Compound	Space group	System	Functional	Remark	Result	lab value
SnSiO4	C2	-0.8% uniaxial strain along [010]	DFT-PBEsol	-	total energy per atom referenced to zero strain 0.178 meV per atom; uniaxial normal stress (compression negative) -0.253 GPa	-
SnSTe	-	freestanding sheet	DFT (LDA)	doubtful	work function Φ 6.0 eV	-
Al3Ga3NP5	Pmm2	-	PET-OMAD-S (machine-learned potential)	-	G_VRH 48.61 GPa; modulus of elasticity (Hill average) 123.7 GPa	-
Pb3Cu2FeCa3	Imm2	-	DFT-PBE	-	net magnetization 0.0 μB per atom	-
ZrNbCN	P4/mmm	-	DFT-PBEsol	-	density of states N(E) averaged over approximately E_F ± 0.2 eV 0.368 states/eV per atom; mean Fermi velocity ⟨v_F⟩ 7.825 10⁵ m/s	-
rubidium silicofluoride	Fm-3m	-	WC	-	cell volume per atom 17 Å^3/atom	-
ordered In0.5Al0.5Sb	P3m1	+1% biaxial strain in the (0001) plane	PET-OMAD-S+D3(BJ) (machine-learned potential)	-	cell volume per atom 31 Å^3/atom	-
gallium monosulfide	-	freestanding sheet, on the lattice of GaSe	GLLB-SC	-	computed energy band gap 2.8 eV	-
NiPtK4H4	P4/mmm	-3% uniaxial strain along [110]	DFT-PBEsol	-	a 3.974 Å; unit-cell edge length c 12.05 Å; crystal density 3.618 g cm⁻³; average nearest-neighbor distance 2.068 Å; shortest Ni–neighbor distance in the first coordination shell 1.565 Å; maximum distance from Ni to its first-shell neighbors 1.565 Å	-
Hf3Ti3C4Si2	P3m1	-	SevenNet-l3i5 (machine-learned potential)	-	cell volume per atom 13 Å^3/atom	-
Sn3Si	P3m1	-1.5% uniaxial strain along [0001]	GFN1-xTB (tight binding)	-	cell volume per atom 30 Å^3/atom	-
GeSi2N4	Pm	+0.8% biaxial strain in the (001) plane	GFN1-xTB (tight binding)	-	cell volume per atom 12 Å^3/atom	-
TiSnPb2O6	R3m	-	DFT-PBE	-	hole effective mass (harmonic mean over directions) 0.778 mₑ	-
PtCo	Pm-3m	-	LAK	-	net magnetization 1.3 μB per atom	PtCo (CuAu type, P4/mmm): saturation moment per atom 1 μB (0 K, ordered state)
rocksalt tantalum(IV) carbide	Fm-3m	-	DFT-r2SCAN	without LO-TO splitting	maximum zone-center phonon frequency (no LO-TO splitting) 535 cm^-1	-
Co3Cu3W2	Amm2	-	DFT-PBEsol	-	density of states N(E) averaged over approximately E_F ± 0.2 eV 0.877 states/eV per atom	-
K4ZnAs2	R-3m	-	DFT-PBEsol	-	G_VRH 7.93 GPa; modulus of elasticity (Hill average) 20.51 GPa; elastic stiffness constant C11 30.09 GPa; elastic stiffness constant C12 9.71 GPa; elastic stiffness constant C13 7.24 GPa	-
AlY2Si2	Immm	+0.75% biaxial strain in the (001) plane	DFT-PBEsol	-	density of states N(E) averaged over approximately E_F ± 0.2 eV 0.480 states/eV per atom; total energy per atom referenced to zero strain 1.204 meV per atom; average of the two in-plane principal stresses (tension taken as positive) 1.341 GPa	-
MgZn3O4	Pmm2	+1.5% biaxial strain in the (001) plane	DFT-PBE	without LO-TO splitting	maximum zone-center phonon frequency (no LO-TO splitting) 527 cm^-1	-
Pb2TiRuO6	P4/mmm	-	MACE-MPA-0 (machine-learned potential)	without LO-TO splitting	maximum zone-center phonon frequency (no LO-TO splitting) 703 cm^-1	-
Al3Co	P4/mmm	+2.4% biaxial strain in the (001) plane	DFT-PBEsol	-	density of states N(E) averaged over approximately E_F ± 0.2 eV 0.519 states/eV per atom; mean Fermi velocity ⟨v_F⟩ 5.157 10⁵ m/s; average of the two in-plane principal stresses (tension taken as positive) 4.048 GPa	-
MgHgSeTe	R3m	-	LAK	-	electron effective mass m* 0.08 mₑ	-
TiSi2C2Sn	P3m1	-	rev-vdW-DF2	-	cell volume per atom 14 Å^3/atom	-
TlAl3Mg10	Cm	-	DFT-r2SCAN	-	density of states N(E) averaged over approximately E_F ± 0.4 eV 0.343 states/eV per atom	-
WS3	Pm-3m	+3% biaxial strain in the (001) plane	DFT-r2SCAN	-	computed energy band gap 0.0 eV	-
T-lanthanum copper oxide	I4/mmm	+3.6% biaxial strain in the (110) plane	DFT-PBEsol	-	density of states N(E) averaged over approximately E_F ± 0.2 eV 0.137 states/eV per atom; total energy per atom referenced to zero strain 23.12 meV per atom; average of the two in-plane principal stresses (tension taken as positive) 7.639 GPa	-
calcite-type iron(III) borate	-	-	DFT (LDA)	not the ground state	computed energy band gap 0.0 eV	-
Mo3Ag	Pm-3m	-	PET-OMAD-S (machine-learned potential)	-	G_VRH 80.23 GPa; modulus of elasticity (Hill average) 215.7 GPa; elastic stiffness constant C11 283.0 GPa; elastic stiffness constant C12 205.1 GPa; elastic stiffness constant C44 129.6 GPa; Hill-averaged Poisson ratio 0.344	-
Ga2B4N5As	P3m1	-	SCAN	-	density of states N(E) averaged over approximately E_F ± 0.4 eV 0.175 states/eV per atom	-
B2 nickel monoaluminide	-	-	DFT-PBEsol	-	cell volume per atom 12 Å^3/atom	volume 11.96 Å³/atom (diffraction)
HfPtS4	P2/m	-	PBE+D3(BJ)	-	enthalpy of formation -1.0 eV atom⁻¹	-
La5Sb3	P63/mcm	-	DFT-PBE	-	computed energy band gap 0.0 eV	-